PBEsol+D3 predicts that theta-Al2O3 (space group C2/m) has a theoretical minimum vertical band gap of 4.455 eV. Measurements on Al2O3 (R-3c) find a band gap of 8.8 eV.

r2SCAN+D4 gives brucite (MgH$_{2}$O$_{2}$) a theoretical minimum vertical band gap of 5.185 eV.

HSE06@PBE gives gallium monoarsenide a theoretical minimum vertical band gap of 1.233 eV. Experimentally, it has a band gap of 1.42 eV (zincblende, 300 K, spectroscopic ellipsometry).

HSE06@PBE gives the (100) surface of RbTlO (space group P4/nmm) (7.6 Å film) a theoretical minimum vertical band gap of 2.097 eV.

LDA predicts that an atomically thin sheet of Sn$_{3}$ZnO$_{4}$ (space group #107) (2L) has a theoretical minimum vertical band gap of 2.013 eV.

PBE0@PBE predicts that Rb2CO3 (space group P63/mcm) has a theoretical minimum vertical band gap of 6.459 eV.

LDA predicts that the (11$\bar{2}$0) facet of LiBSe$_{2}$ (space group #156) (t$_{film}$ = 5.3 Å) has a theoretical minimum vertical band gap of 1.170 eV.

PBEsol gives the (10$\bar{1}$1) facet of BaCd$_{2}$Sb$_{2}$ (space group #164) (t$_{film}$ = 7.5 Å) a theoretical minimum vertical band gap of 0.858 eV.

LDA predicts that the (010) surface of Mg2CdZn2Te5 (space group Imm2) (8.9 Å film) has a theoretical minimum vertical band gap of 1.966 eV.

HSE06@PBE gives ferroelectric lithium metaniobate a theoretical minimum vertical band gap of 5.484 eV. Experimentally, it has a smallest direct gap of 3.9 eV (single crystal, 298 K, direct transition).

HSE06@PBE gives a sheet of Mo2SSe3 (space group P2/m) (1 layer) a theoretical minimum vertical band gap of 2.015 eV.

PBE gives the (001) facet of cadmium metastannate (space group #62) (t$_{film}$ = 8.2 Å) a theoretical minimum vertical band gap of 0.668 eV. Experiment gives bulk CdSnO3 (Pnma) a band gap of 3.0 eV (powder).